Compound; Space group; System; Functional; Remark; Result; experiment
Y2FeZnC; P4/mmm; +1.2% uniaxial strain along [110]; PBEsol; without LO-TO splitting; top optical phonon 756 cm⁻¹; -
cubic HgInF3; No. 221; -; LDA; -; volume 17.5 Å³ per atom; -
monoclinic Sn3S2Se4; No. 8; -; PBEsol+D3(BJ); doubtful: it includes the strain energy of another functional's geometry; energy of formation -0.42 eV per atom; -
AlSn3Cu2; Fmm2; -3.6% uniaxial strain along [010]; PBEsol; -; lowest optical phonon at the zone centre (negative if imaginary) 72.31 cm⁻¹; -
hexagonal ZnTi6As2; No. 189; -; HSE06; without LO-TO splitting; top optical phonon 335 cm⁻¹; -
tetragonal ZrLi4S4; No. 121; -; PBEsol+SOC; -; energy of formation -1.34 eV per atom; -
rhombohedral AuBa; No. 166; -; HSE06; -; "elastic constant C44 3.94 GPa; Poisson's ratio (Hill average) 0.337; longitudinal speed of sound in a polycrystal 2.068 km/s; transverse speed of sound in a polycrystal 1.026 km/s; elastic Debye temperature 98.68 K"; -
orthorhombic AuPd5Ta4; No. 65; -; MS0; -; calculated band gap 0.00 eV; -
tetragonal Cu2Ru2YC; No. 123; at the lattice parameters of YRu2Zn2C; PBEsol; -; "density of states within about 0.2 eV of the Fermi level 0.812 states/eV per atom; Drude plasma energy (mean over directions) 3.376 eV; Drude plasma energy (in the basal plane) 3.369 eV; Drude plasma energy (along c) 3.389 eV; resistivity times mean free path, ρλ (mean over directions) 12.82 10⁻¹⁶ Ω m²; resistivity times mean free path, ρλ (in the basal plane) 12.30 10⁻¹⁶ Ω m²"; -
hexagonal CrS; No. 194; at the lattice parameters of CrSe; PBEsol; -; net moment 1.80 μB per atom; -
tetragonal Ca2KRbSb2; No. 99; -; LDA; doubtful: it includes the strain energy of another functional's geometry; energy of formation -0.82 eV per atom; -
Cs2Sn2Cl5I; Amm2; -1% biaxial strain in the (001) plane; HSE06; without LO-TO splitting; top optical phonon 254 cm⁻¹; -
tetragonal CdCaGe; No. 129; -; HSE06; -; volume 24.0 Å³ per atom; -
monoclinic AgCuGe2N2O2; No. 6; -; HSE06; -; volume 14.2 Å³ per atom; -
orthorhombic Re2S2TeSe; No. 44; -; MACE-MPA-0 (machine-learned potential); -; "transverse speed of sound in a polycrystal 2.196 km/s; elastic Debye temperature 265.9 K"; -
tetragonal Ag2Ba2SeTeF2; No. 99; +3% (100) biaxial strain; r2SCAN; -; "energy relative to the unstrained cell 11.42 meV/atom; mean in-plane stress, positive in tension 2.467 GPa"; -
trigonal TiHf2Se3Te3; No. 156; pressure: 1.5 GPa; rVV10; -; density of states within about 0.2 eV of the Fermi level 0.314 states/eV per atom; -
Cs2N3I; P4/mbm; -; PBEsol; -; energy of formation -0.75 eV per atom; -
tetragonal ZnPt2ScCa; No. 119; -; SevenNet-0 (machine-learned potential); -; volume 20.5 Å³ per atom; -
BaScAs; P4/nmm; -; HISS; -; volume 33.6 Å³ per atom; -
orthorhombic AlMo5; No. 65; -; HISS; -; density of states within about 0.2 eV of the Fermi level 0.729 states/eV per atom; -
tetragonal VTe4; No. 124; -; PBEsol; -; bulk modulus 38 GPa; -
tetragonal Ga6AuLa; No. 123; pressure: 15 GPa; optB88-vdW; -; density of states within about 0.2 eV of the Fermi level 0.255 states/eV per atom; -
triclinic SbSe2S3F; No. 1; -; r2SCAN+D3(BJ); -; energy of formation -0.46 eV per atom; -
LiMgN3O6; R3m; -; r2SCAN; -; static permittivity 5.2; -
tetragonal GaInSb2; No. 115; strained +5.4% in shear between [110] and [001]; r2SCAN; -; lowest optical phonon at the zone centre (negative if imaginary) 37.87 cm⁻¹; -
epsilon-TiO; -; -; MS2; -; volume 10.3 Å³ per atom; TiO (Fm-3m): volume 9.89 Å³/atom (diffraction)
orthorhombic Zr2Si3C5; No. 44; at the lattice parameters of Ti2Si3C5; PBEsol; -; calculated smallest direct gap 0.519 eV; -
monoclinic Be2Li3NaTe2S2; No. 8; -; HISS; -; mean electron mass 0.50 electron masses; -
rhombohedral Ca3Sr3SiS8; No. 166; -; SevenNet-0 (machine-learned potential); -; volume 25.6 Å³ per atom; -
monoclinic Al2In3AsN2P2; No. 8; -; PBEsol; -; "highest zone-centre vibration of the computed cell 680.1 cm⁻¹; energy of mixing from In3Al2N3P2 and In3Al2As3P2 in the Cm structure 62.00 meV/atom"; -
V2TiSiC4; P3m1; +0.75% uniaxial strain along [0001]; MACE-MPA-0 (machine-learned potential); -; volume 11.7 Å³ per atom; -